DFT results

compound & space group & method & cell volume per atom [Å³/atom] & experimental value \\
\hline
CsCl-type ScAg & - & revPBE+D3 & 19.0 & volume 19.86 Å³/atom (diffraction) \\
Ag$_2$In$_2$GeSe$_6$ & Cc & RPBE & 29.8 & volume 25.76 Å³/atom (diffraction) \\
AlB2-type HfB2 & P6/mmm & vdW-DF-cx & 9.8 & volume 9.90 Å³/atom (diffraction) \\
Fe$_2$B$_2$O$_5$ & P$\bar{1}$ & B3LYP & 10.4 & - \\